Calculated properties

[r2SCAN] Fe2Ni3 (C2/m) (remark: 55% if the elements aren't told apart): share of the equilibrium shape on its main form of face = 32 %
[r2SCAN] BeGeP2 (I-42d), (110) surface (remark: on (110), nearest to Ge and P): barrier to splitting gaseous H2 in r2SCAN = 0.325 eV, transition-state energy for splitting H2 in r2SCAN = 0.33 eV
[r2SCAN] barium hafnium oxide (Ba3Hf2O7) (I4/mmm): depth of the self-trapped hole's level = 1.46 eV, hole self-trapping energy = 0.484 eV
[RPBE] Ba4Zn (I4/mmm), (001) surface: adsorption energy of H by RPBE = -0.49 eV
[r2SCAN] LaNi4Pt (Cmmm), (201) surface: work function = 3.9 eV
[r2SCAN+rVV10] LuAlO3 (Pnma), (121) surface: ionization potential = 6.7 eV
[HSE06] KPt2Se3 (P-3m1): calculated band gap = 1.6 eV
[vdW-DF3-opt2] sodium zirconium nitride (Na2ZrN2) (P-3m1): net magnetic moment = 0.0 μB per atom
[r2SCAN] SrCu6Ga6 (Immm): volume = 15 Å³ per atom
[the study of a defect (r2SCAN+rVV10, against HSE06's band edges)] HgIn4As4Se (R3m), interstitial O: defect's formation energy in mid-gap, under the growth that favours it = 1.75 eV, interstitial's formation energy in mid-gap, from its element = -0.96 eV
[r2SCAN+rVV10] CoAs2O6 (P-31m): formation energy = -1.4 eV per atom
[a search for surface states (r2SCAN)] zincblende germanium carbide (F-43m) (remark: a learned potential puts a cut that couldn't be used 0.24 J/m² lower): calculated reach of empty surface states into the gap = 1.30 eV, calculated reach of filled surface states into the gap = 0.24 eV, calculated part of the gap that surface states fill = 1.54 eV
[r2SCAN0] antipolar orthorhombic zirconium(IV) oxide: volume = 11 Å³ per atom [expt.: ZrO2 (P21/c): volume 11.73 Å³/atom (298 K, diffraction)]
[r2SCAN] cobalt tin silicide (Co16SnSi15) (Fm-3m), (331) surface plane: surface energy = 1.1 J/m²
[r2SCAN] Mn2Pd5In (P4/mmm): formation energy = -0.5 eV per atom
[r2SCANh] Ba16FeGe15Si16 (R3): density = 4.93 g/cm³, energy above competing phases = 67 meV/atom
[HSE06] InGa3O6 (Cm): calculated least direct gap = 3.61 eV, calculated band gap with spin-orbit coupling = 3.35 eV [expt.: In0.5Ga1.5O3 (alloy, monoclinic beta-Ga2O3 type (dominant), C2/m): band gap 4.55 eV (film)]
[r2SCAN] magnesium iridium silicide (MgIrSi) (Pnma): bulk modulus = 160 GPa
[r2SCAN+rVV10] cesium ruthenium sulfide (CsRu2S2) (I4/mmm): net magnetic moment = 0.0 μB per atom
[r2SCAN] Ag2MgGeTe4 (110) surface (I-4) (remark: on (110), next to Ag, Mg and Te): barrier to splitting gaseous H2 in r2SCAN = 1.019 eV, barrier to splitting adsorbed H2 in r2SCAN = 1.15 eV, transition-state energy for splitting H2 in r2SCAN = 1.02 eV, energy of H2's fragments side by side in r2SCAN = 0.39 eV
[r2SCAN] hafnium zirconium aluminum silicide (Hf3Zr2Al2Si2) (P2_1/c), (100) surface plane: surface energy = 1.9 J/m²
[revTPSS] L12 Cu3Ag (Pm-3m), oxygen in an interstitial position (O_i): binding energy of one added O atom = 0.59 eV, volume that one added O atom takes up = 9.2 Å³, change of the cell's net moment with one O atom added = 0.00 μB
[r2SCAN+U+rVV10] α-cupric iodate: largest atomic moment = 0.74 μB, magnetisation = 0.00 T, lead of parallel spins over the best other order = -1 meV per magnetic atom
[HSE06] Dy4Se7 (P-4m2) (remark: 4f levels left out): calculated band gap = 0.0 eV
[r2SCAN+U] cadmium manganese oxide (Cd2Mn3O8) (C2/m): shear modulus = 57 GPa, Young's modulus = 153 GPa
[r2SCAN] intermetallic CaAgBi (P6_3mc): volume = 27 Å³ per atom
[r2SCAN] titanium niobium oxide (Ti2NbO6) (Cmmm): net magnetic moment = 0.1 μB per atom
[r2SCAN] NZP-type CsHf2(PO4)3: bulk modulus = 119 GPa
[r2SCAN] Cs2NaGdI6 (Fm-3m), (210) surface: surface energy = 0.2 J/m²
[r2SCAN] anti-CdI2-type Ti2O (P-3m1), (01-11) surface: surface energy = 1.8 J/m²
[r2SCAN] hafnium arsenide (Hf7As4) (C2/m), fluorine in an interstitial position (F_i): binding energy of one added F atom = 3.45 eV, volume that one added F atom takes up = 9.5 Å³, change of the cell's net moment with one F atom added = -3.57 μB
[r2SCAN+rVV10] Nb5Se8 (C2/m): exfoliation energy = 27.5 meV/Å², exfoliation energy without the dispersion term = 6.86 meV/Å²